GGA-PBEsol run on MgCd2HgS4 in Pm, +1.2% uniaxial strain along [001] finished: computed energy gap = 1.02 eV
r²SCAN run on cubic beryllium telluride (BeTe) in F4̄3m, +4.5% shear strain between [110] and [001] finished: εs = 8.2
HSE06 run on rhombohedral BiFeB₂O₆ in R3̄ (remark: not the ground state) finished: volume per atom = 10.8 Å3/atom
HSE06 run on tetragonal Ba₂SrRuO₆ in I4/m (remark: not the ground state) finished: max. atomic spin moment ms = 1.178 μB
BEEF-vdW run on hexagonal barium disilicide (BaSi₂) in P6/mmm finished: N(E) within ~0.2 eV of EF = 0.629 states/eV per atom, mean carrier speed at the Fermi energy = 5.442 10⁵ m/s
PET-OMat-S (machine-learned potential) run on tetragonal Ta₃TiV₂C₆ in P4mm finished: E_form = -0.61 eV/atom
SOGGA run on rhombohedral InGa₃P₂Sb₂ in R3m, +4.5% shear strain between [11-20] and [1-100] (remark: without LO-TO splitting) finished: highest optical phonon frequency at Γ = 352 cm⁻¹
TASK run on CsPS3 in Immm finished: computed minimum direct band gap = 2.926 eV
HISS run on orthorhombic cadmium stannate finished: volume per atom = 12.4 Å3/atom; vs lab value: volume = 12.51 Å³/atom (diffraction)
BEEF-vdW run on trigonal Zn₂Ga₂S₅ in P3̄m1 finished: hole conductivity effective mass (directional harmonic mean) = 0.811 mₑ
SevenNet-0 (machine-learned potential) run on Zr2CSn MAX phase in P63/mmc (remark: without LO-TO splitting) finished: highest optical phonon frequency at Γ = 458 cm⁻¹
r²SCAN-L run on Y6BiO12 in R-3 finished: computed energy gap = 0.00 eV
HSE06 run on cubic Ag₃PSe₄ in P4̄3m (remark: without LO-TO splitting) finished: highest optical phonon frequency at Γ = 392 cm⁻¹
DSH+SOC run on cubic barium hexafluorosilicate (BaSiF₆) in Fm3̄m finished: computed energy gap = 14.03 eV
GGA-PBEsol run on tetragonal Y₂SbO₂ in I4/mmm finished: density = 5.779 g/cm^3, average nearest-neighbor distance ⟨dNN⟩ = 2.455 Å, cell parameter a = 3.808 Å, unit-cell edge length c = 13.14 Å, mean bond length between the Y site and its 4 nearest neighbours = 2.203 Å
GGA-PBEsol run on orthorhombic Ta₃Os₂RuFe₃Zn₃ in Imm2 finished: density = 14.07 g/cm^3, average nearest-neighbor distance ⟨dNN⟩ = 2.601 Å, cell parameter a = 4.259 Å, unit-cell parameter b = 12.78 Å, unit-cell edge length c = 6.019 Å, avg. distance from Ru to its 8 NNs = 2.599 Å
LDA run on Rh2O3(II)-type gallium oxide, +2% biaxial strain in the (100) plane, other dimensions held finished: computed energy gap = 2.14 eV; vs lab value: unstrained Ga2O3 (C2/m): band gap = 4.8 eV
GGA-PBEsol run on tetragonal PtNiRu₂ in P4/mmm finished: N(E) within ~0.4 eV of EF = 1.516 states/eV per atom, frequency of the highest optical mode at Γ in the computed cell = 254.0 cm⁻¹
PET-MAD-S 1.6 (machine-learned potential) run on V2Al in I4/mmm finished: E_form = -0.20 eV/atom
r²SCANh run on monoclinic MgZn₅SSe₅ in Cm finished: computed minimum direct band gap = 2.368 eV
HSE06 run on cubic rhenium trioxide, at 6 GPa (remark: without LO-TO splitting) finished: highest optical phonon frequency at Γ = 761 cm⁻¹
HSEsol run on monoclinic HfSnO₄ in P2/c finished: computed minimum direct band gap = 5.101 eV
HSE12 run on monoclinic ZnV₂Te₄ in C2/m finished: volume per atom = 24.8 Å3/atom
r²SCAN+D3(BJ) run on tetragonal Na₂BaSrSb₂ in P4̄m2 finished: εs = 9.5
GGA-PBEsol run on orthorhombic Cs₃H₂F in Immm, -0.75% biaxial strain in the (001) plane finished: volume per atom = 28.5 Å3/atom
GGA-PBEsol run on trigonal HfTiSnO₆ in P312 finished: electron effective mass = 0.82 mₑ
r²SCAN run on TiWCu in P4/nmm, +3.6% biaxial strain in the (110) plane finished: computed energy gap = 0.00 eV
r²SCAN run on TaTiSi in Cmcm finished: N(E) within ~0.2 eV of EF = 0.762 states/eV per atom, intraband plasma frequency ωp (isotropic average) = 3.242 eV, directionally averaged resistivity–mean free path product = 14.71 10⁻¹⁶ Ω m²
CHGNet 0.3.0 (machine-learned potential) run on orthorhombic aluminum tetraoxycarbide (Al₄CO₄) in Cmc2₁, +0.75% uniaxial strain along [001] finished: E_strained − E_unstrained = 0.191 meV per atom, uniaxial stress σ (positive in tension) = 0.636 GPa
MS-PBEl run on tetragonal WMo₇ in I4/mmm finished: N(E) within ~0.2 eV of EF = 0.544 states/eV per atom
PET-OMat-S (machine-learned potential) run on cubic CoPd₇ in Fm3̄m finished: E_form = 0.02 eV/atom
r²SCAN run on Pd4CuIn3 in P4/mmm finished: 300 K lattice-scattering resistivity in the basal plane = 8.189 μΩ-cm, ρph(300 K) along c = 9.600 μΩ-cm, λe-ph = 0.327, mean free path of electrons at room temperature = 14.41 nm